Simulation summary

evGW0@PBEsol predicts that Cs3AuBr2 (space group Immm) has a calculated band gap of 5.56 eV.
HSE06 hybrid DFT gives LaPdGe2Si (space group I4mm) (+2% biaxial strain in the (100) plane) a calculated band gap of 0.00 eV.
HSE06 hybrid DFT predicts that YScCu2Ga2 (space group P-3m1) has a bulk modulus of 90 GPa.
WC gives B2 RhIn (-0.8% (110) biaxial strain) a density of states within about 0.2 eV of the Fermi level of 0.609 states/eV per atom and a mean Fermi velocity of 4.005 10⁵ m/s.
LAK predicts that Zr2Ag2GaAl (space group P-6m2) (remark: doubtful: it includes the strain energy of another functional's geometry) has an energy of formation of -0.19 eV per atom.
HSE06 hybrid DFT predicts that TiPdCoGa (space group F-43m) (remark: doubtful: the cell is unstable against strain in DFT) has a shear modulus (Hill average) of 74.25 GPa, a Young's modulus (Hill average) of 193.3 GPa, an elastic constant C11 of 211.0 GPa, an elastic constant C12 of 138.3 GPa, an elastic constant C44 of 119.3 GPa and a Poisson's ratio (Hill average) of 0.302.
HSE06 hybrid DFT predicts that LiRhO2 (space group R3m) has a calculated smallest direct gap of 3.187 eV.
GGA-PBEsol predicts that ordered Cd0.5Zn0.5Te (space group Pmm2) (+2% (001) biaxial strain) has a lowest optical phonon at the zone centre (negative if imaginary) of 28.81 cm⁻¹.
DFT-LDA predicts that InSiS3 (space group P-31m) (+1% biaxial strain in (0001), no Poisson relaxation) (remark: without LO-TO splitting) has a top optical phonon of 571 cm⁻¹.
MEAM (force field) predicts that Ti3Pt4 (space group I4/mmm) (+1.6% uniaxial strain along [100], other dimensions held) has an energy relative to the unstrained cell of 2.720 meV/atom and a uniaxial stress, positive in tension of 3.407 GPa.
DFT-LDA gives RuPt4 (space group I4/m) an energy of formation of 0.01 eV per atom.
LDA (VWN) gives VPdSi2 (space group P4/mmm) a density of states within about 0.2 eV of the Fermi level of 0.644 states/eV per atom and a mean Fermi velocity of 4.196 10⁵ m/s.
GFN1-xTB (tight binding) predicts that Al2Ga2SbAs3 (space group Pmm2) (+1.5% (001) biaxial strain) has a lowest optical phonon at the zone centre (negative if imaginary) of 20.56 cm⁻¹.
PET-OMAD-S+D3(BJ) (machine-learned potential) gives In2Ga2TeS5 (space group Cm) a shear modulus (Hill average) of 22.23 GPa, a Young's modulus (Hill average) of 57.09 GPa, a highest zone-centre vibration of the computed cell of 386.5 cm⁻¹, an energy of mixing from InGaTe3 and InGaS3 in the Cmc21 structure of 14.33 meV/atom and a Poisson's ratio (Hill average) of 0.284.
PET-OMAD-S (machine-learned potential) predicts that ordered Si0.5Ge0.5 (space group Fmmm) (-0.5% (001) biaxial strain) has an energy relative to the unstrained cell of 0.478 meV/atom and a mean in-plane stress, positive in tension of -0.683 GPa.
GGA-PBEsol predicts that Cr2Mn (space group Cmcm) (+0.8% (010) biaxial strain) (remark: without LO-TO splitting) has a top optical phonon of 332 cm⁻¹.
r2SCAN meta-GGA predicts that Lu2C3N6 (space group R-3c) (ε_[1-100] = -0.8%, uniaxial) has an energy relative to the unstrained cell of 0.143 meV/atom and a uniaxial stress, positive in tension of -0.380 GPa.
r2SCAN meta-GGA gives LiRh2Al (space group Fm-3m) (keeping the MnRh2Al lattice) a lowest optical phonon at the zone centre (negative if imaginary) of 147.7 cm⁻¹.
optB88-vdW gives cubic aluminum antimonide (shear strain of +0.75% between the [110] and [001] directions) (remark: without LO-TO splitting) a top optical phonon of 308 cm⁻¹. When unstrained AlSb (F-43m) is measured, the highest zone-centre phonon is 319 cm⁻¹ (infrared reststrahlen reflectivity).
PBEsol+D3(BJ) predicts that Ca5B3O9F (space group Cm) (ε_[010] = -0.75%, uniaxial) has a calculated smallest direct gap of 4.206 eV.
GGA-PBEsol predicts that Cu2Ga2SO3 (space group Cm) (on the lattice of Cu2In2SO3) (remark: without LO-TO splitting) has a top optical phonon of 642 cm⁻¹.
PBEsol+DMFT predicts that B11 TiAg has a largest lasting moment of a d shell in the paramagnet of 0.065 μB, a largest instantaneous moment of a d shell of 1.672 μB and a mass enhancement of the quasiparticles of 1.129.
HSE06+D3(BJ) gives ZrTi2SSe5 (space group P3m1) a lowest optical phonon at the zone centre (negative if imaginary) of 32.56 cm⁻¹.
rVV10 predicts that ZrSn2S5Se (space group Cm) (remark: doubtful: the gap is so narrow that the bands may be inverted) has a mean electron mass of 0.68 electron masses.
AM05 gives Rb4I3BrF4 (space group Amm2) a mean electron mass of 0.85 electron masses.
optB88-vdW predicts that barium thioaluminate (space group I422) has an elastic constant C13 of 18.41 GPa, an elastic constant C33 of 104.3 GPa, an elastic constant C44 of 20.97 GPa, a Poisson's ratio (Hill average) of 0.256, a longitudinal speed of sound in a polycrystal of 4.711 km/s and a transverse speed of sound in a polycrystal of 2.698 km/s.
HSE12s predicts that CaO (space group F-43m) (remark: doubtful: it includes the strain energy of another functional's geometry) has an energy relative to the rocksalt structure of 227.4 meV/atom.
vdW-DF-cx predicts that SrMg6Al2 (space group P4/mmm) has a density of states within about 0.2 eV of the Fermi level of 0.388 states/eV per atom.
CHGNet 0.3.0 (machine-learned potential) predicts that tin disulfide (space group Fd-3m) (ε_[001] = -2.4%, uniaxial) has an energy relative to the unstrained cell of 0.717 meV/atom and a uniaxial stress, positive in tension of -0.393 GPa.
QSGW gives hydrogen (space group Pa-3) (4 GPa) a calculated band gap of 14.21 eV. Experiment gives H2 (solid, P63/mmc) an optical gap of 10.9 eV (electronic excitation threshold at zero pressure).
HSE06 hybrid DFT predicts that CuNbF6 (space group Fm-3m) has a volume of 17.7 Å³ per atom.
GGA-PBEsol predicts that Nb2Os (space group P-3m1) (remark: without LO-TO splitting) has a top optical phonon of 253 cm⁻¹.